HSEsol gives niobium arsenide (NbAs) (R3m) an electronic density of states near the Fermi level (within about 0.2 eV) of 0.386 states/eV per atom and a mean Fermi velocity ⟨v_F⟩ of 3.968 10⁵ m/s.
r2SCAN predicts that MgNi2Si2 (magnesium nickel silicide) (I4/mmm) has an electronic density of states near the Fermi level (within about 0.2 eV) of 0.477 states/eV per atom, a polarization-averaged intraband plasma energy of 5.388 eV, a free-carrier plasma energy in the ab plane of 5.331 eV, an unscreened plasma frequency along c of 5.501 eV, a (ρλ)_avg over directions of 10.12 10⁻¹⁶ Ω m² and a ρ_0λ within the basal plane of 9.802 10⁻¹⁶ Ω m².
PBEsol gives osmium disilicide (OsSi2) (P4/mmm) an electronic density of states near the Fermi level (within about 0.2 eV) of 0.210 states/eV per atom, a VRH shear modulus G of 100.6 GPa, an E_VRH of 259.1 GPa, a second-order elastic constant C11 of 387.2 GPa, a second-order elastic constant C12 of 90.90 GPa and a second-order elastic constant C13 of 104.6 GPa.
LDA gives dhcp palladium (uniaxial strain ∥ [11-20]: -1.6%) an electronic density of states near the Fermi level (within about 0.2 eV) of 2.170 states/eV per atom and a mean Fermi velocity ⟨v_F⟩ of 2.398 10⁵ m/s.
r²SCAN+rVV10 gives Hf2CrIn (P4/mmm) (+0.8% uniaxial strain along [100]) an electronic density of states near the Fermi level (within about 0.2 eV) of 0.604 states/eV per atom, a mean Fermi velocity ⟨v_F⟩ of 3.405 10⁵ m/s, an energy difference ΔE with respect to the unstrained lattice of 0.587 meV/atom and a uniaxial normal stress (compression negative) of 1.177 GPa.
vdW-DF-cx predicts that the Ba-Co-Sn compound Ba2CoSn (R3m) has an electronic density of states near the Fermi level (within about 0.2 eV) of 1.177 states/eV per atom, a mean Fermi velocity ⟨v_F⟩ of 2.060 10⁵ m/s, a spin polarization around the Fermi energy of -2.86 % and a largest single-site spin moment (m_max) of 0.233 Bohr magnetons.
mBEEF predicts that Lu2AsO2 (I4/mmm) has an electronic density of states near the Fermi level (within about 0.2 eV) of 0.135 states/eV per atom.
PBEsol predicts that ReFe2Ni (P4/mmm) (at 2.5 GPa) (remark: doubtful: it relaxed to a cell whose proportions differ from the given one's by over 8%) has an electronic density of states near the Fermi level (within about 0.2 eV) of 0.996 states/eV per atom, a mean Fermi velocity ⟨v_F⟩ of 2.642 10⁵ m/s, a spin polarization around the Fermi energy of 15.53 % and a largest single-site spin moment (m_max) of 0.612 Bohr magnetons.
HSE06 predicts that the Ni-Zn-Cu compound NiZn4Cu2 (I4/mmm) has an electronic density of states near the Fermi level (within about 0.2 eV) of 0.233 states/eV per atom.
WC predicts that the Ca-La-Rh compound CaLaRh2 (Fm-3m) has an electronic density of states near the Fermi level (within about 0.2 eV) of 0.510 states/eV per atom and a mean Fermi velocity ⟨v_F⟩ of 5.363 10⁵ m/s.
LDA predicts that the Mg-Hf-Pd compound MgHfPd2 (Fm-3m) ((111) biaxial strain, ε_∥ = +3%, ε_⊥ = 0) has an electronic density of states near the Fermi level (within about 0.2 eV) of 0.614 states/eV per atom and a mean Fermi velocity ⟨v_F⟩ of 5.861 10⁵ m/s.
HISS predicts that LaRh2Si2N (I4/mmm) ((100) in-plane biaxial strain of +4.5%) has an electronic density of states near the Fermi level (within about 0.2 eV) of 0.291 states/eV per atom, an energy difference ΔE with respect to the unstrained lattice of 55.20 meV/atom and an average in-plane stress (tensile positive) of 11.78 GPa.
HSE06 predicts that the Ru-Al compound RuAl7 (Cmmm) has an electronic density of states near the Fermi level (within about 0.2 eV) of 0.392 states/eV per atom.
r2SCAN predicts that the Zr-Cd-Ag compound ZrCdAg2 (I-4m2) has an electronic density of states near the Fermi level (within about 0.2 eV) of 0.402 states/eV per atom, a mean Fermi velocity ⟨v_F⟩ of 5.068 10⁵ m/s, a polarization-averaged intraband plasma energy of 3.907 eV, a free-carrier plasma energy in the ab plane of 3.895 eV, an unscreened plasma frequency along c of 3.931 eV and a (ρλ)_avg over directions of 17.92 10⁻¹⁶ Ω m².
HSE06 gives the Y-Zn-Al compound Y2ZnAl6 (C2/m) an electronic density of states near the Fermi level (within about 0.2 eV) of 0.231 states/eV per atom.
HSE12s gives CaNiZnSi2 (calcium nickel zinc silicide) (I-4m2) an electronic density of states near the Fermi level (within about 0.2 eV) of 0.272 states/eV per atom, a VRH shear modulus G of 58.53 GPa, an E_VRH of 145.9 GPa, a second-order elastic constant C11 of 173.1 GPa, a second-order elastic constant C12 of 39.12 GPa and a second-order elastic constant C13 of 62.12 GPa.
MS-PBEl predicts that the Mn-Co-Ga compound Mn2CoGa (F-43m) ((111) in-plane biaxial strain of +2.4%) has an electronic density of states near the Fermi level (within about 0.2 eV) of 0.286 states/eV per atom, a mean Fermi velocity ⟨v_F⟩ of 5.955 10⁵ m/s, a spin polarization around the Fermi energy of 73.57 %, a largest single-site spin moment (m_max) of 3.605 Bohr magnetons, an energy difference ΔE with respect to the unstrained lattice of 14.05 meV/atom and an average in-plane stress (tensile positive) of 7.664 GPa.
r²SCAN-L predicts that V6SiAs (Pm-3) has an electronic density of states near the Fermi level (within about 0.2 eV) of 1.199 states/eV per atom.
HSE06 predicts that the Sc-Au-Al compound Sc2AuAl (P4/mmm) has an electronic density of states near the Fermi level (within about 0.2 eV) of 0.441 states/eV per atom and a mean Fermi velocity ⟨v_F⟩ of 5.415 10⁵ m/s.
WC gives LaCuGe (lanthanum copper germanide) (P-6m2) an electronic density of states near the Fermi level (within about 0.2 eV) of 0.691 states/eV per atom and a mean Fermi velocity ⟨v_F⟩ of 2.519 10⁵ m/s.
PBEsol gives Nb6AlSn (Pm-3) an electronic density of states near the Fermi level (within about 0.2 eV) of 1.423 states/eV per atom.
Experiment gives Ni3Co (alloy, Fm-3m) an ordered moment of 1.9 μB (for Co, neutron diffuse scattering). r²SCAN+rVV10 predicts that L12 Ni3Co (Pm-3m) (remark: doubtful: the cells may be in different spin or electronic states, so their differences needn't come from the stated change) has an electronic density of states near the Fermi level (within about 0.2 eV) of 1.081 states/eV per atom, a mean Fermi velocity ⟨v_F⟩ of 2.826 10⁵ m/s, a spin polarization around the Fermi energy of -76.67 % and a largest single-site spin moment (m_max) of 1.942 Bohr magnetons.
HSE06 predicts that trinickel aluminide (Ni3Al) (Fm-3m) has an electronic density of states near the Fermi level (within about 0.2 eV) of 0.357 states/eV per atom and a mean Fermi velocity ⟨v_F⟩ of 5.471 10⁵ m/s.
SCAN+rVV10 gives the Hf-Zr-Co-Ni compound HfZrCoNi (Amm2) ((001) in-plane biaxial strain of -1%) an electronic density of states near the Fermi level (within about 0.2 eV) of 0.767 states/eV per atom and a mean Fermi velocity ⟨v_F⟩ of 2.989 10⁵ m/s.
HSE12s gives Hf4N (hafnium nitride) (Cmmm) (fixed Ti4N cell) an electronic density of states near the Fermi level (within about 0.2 eV) of 0.318 states/eV per atom.
MS-B86bl predicts that the Zn-Ti-Ga compound ZnTiGa2 (P4/mmm) has an electronic density of states near the Fermi level (within about 0.2 eV) of 0.274 states/eV per atom and a mean Fermi velocity ⟨v_F⟩ of 7.158 10⁵ m/s.
r²SCAN+SOC predicts that InB4P5 (R3m) has an electronic density of states near the Fermi level (within about 0.2 eV) of 0.167 states/eV per atom.
r2SCAN predicts that VGeP (I4mm) has an electronic density of states near the Fermi level (within about 0.2 eV) of 0.397 states/eV per atom and a mean Fermi velocity ⟨v_F⟩ of 3.068 10⁵ m/s.
r²SCAN+SOC gives WAl (Fd-3m) an electronic density of states near the Fermi level (within about 0.2 eV) of 0.178 states/eV per atom.
rSCAN predicts that the Ba-Mg-Au compound Ba2MgAu (P3m1) has an electronic density of states near the Fermi level (within about 0.2 eV) of 1.075 states/eV per atom.
optPBE-vdW predicts that NiSnGe (nickel tin germanide) (F-43m) has an electronic density of states near the Fermi level (within about 0.2 eV) of 0.419 states/eV per atom, a mean Fermi velocity ⟨v_F⟩ of 7.885 10⁵ m/s, a VRH shear modulus G of 22.89 GPa, an E_VRH of 63.07 GPa, a second-order elastic constant C11 of 131.3 GPa and a second-order elastic constant C12 of 62.99 GPa.
LDA gives the Ti-Ag compound Ti3Ag (Pm-3n) ((001) in-plane biaxial strain of -2%) an electronic density of states near the Fermi level (within about 0.2 eV) of 1.260 states/eV per atom.